Simulation summary

- cubic TcSi [P2₁3], Al_Si defect, 1 of 16 replaced: HSE06 electronic density of states near the Fermi level (within about 0.4 eV) 0.489 states/eV per atom
- Ba2ZrSnO6 [I4/mmm], F substituting for O, 1 in 18: DD-r2SCANH (remark: doubtful: a missing or small moment may come from starting with too little spin, or none) calculated maximum bandgap in the neighbourhood of the Fermi energy 4.366 eV, calculated energy of the lowest unoccupied state relative to the highest occupied state 0.000 eV, net spin magnetic moment per cell 0.000 μB, maximum local spin moment 0.000 μB; vs measured: undoped BaZr0.5Sn0.5O3 (alloy, Pm-3m): band gap = 4.2 eV (UV-vis diffuse reflectance at room temperature)
- monoclinic WSe₃O₁₂ [C2]: HSE06 calculated band-gap energy 1.5 eV
- rhombohedral TaCr₃Cu₂S₈ [R3̄m], Ni_Cr defect, 1 of 6 replaced: r2SCAN (remark: not the ground state) electronic density of states near the Fermi level (within about 0.4 eV) 0.242 states/eV per atom, spin polarisation of the electronic states near the Fermi level 64.48 %, net spin magnetic moment per cell 16.04 μB, maximum local spin moment 2.896 μB
- monoclinic Al₇Mg₄Ge [C2], dopants close together: HSE06 (remark: doubtful: it includes the strain energy of another functional's geometry) energy change ΔE on forming the pair from isolated defects 0.050 eV
- monoclinic MgCa₂Ba [C2/m], Cs_Ba defect, 1 of 8 replaced: r2SCAN+SOC electronic density of states near the Fermi level (within about 0.4 eV) 1.060 states/eV per atom
- triclinic FeGe₅N₆O₃ [P1], dopants close together: PBEsol calculated energy of the lowest unoccupied state relative to the highest occupied state 0.162 eV
- orthorhombic La₄GeTe₃ [Cmmm], As_Ge defect, 1 of 4 replaced: r2SCAN+SOC electronic density of states near the Fermi level (within about 0.4 eV) 0.471 states/eV per atom
- RaTe, (110) slab, thickness ≈ 13 Å, Sr substituted for the outermost Ra: PBEsol average nearest-neighbor distance ⟨dNN⟩ 3.389 Å, thickness between the outermost atoms 9.912 Å, first-neighbor distance from a substitutional site to the film's host atoms 3.240 Å
- rock-salt LaTe [Fm-3m]: LAK electronic density of states near the Fermi level (within about 0.4 eV) 0.617 states/eV per atom
- cubic CrNb₃ [Fm3̄m]: r2SCAN electronic density of states near the Fermi level (within about 0.4 eV) 1.242 states/eV per atom
- tetragonal Pt₈Hf [I4/mmm], (100) slab, 8.4 Å slab: r2SCAN E_surf 2.3 J/m2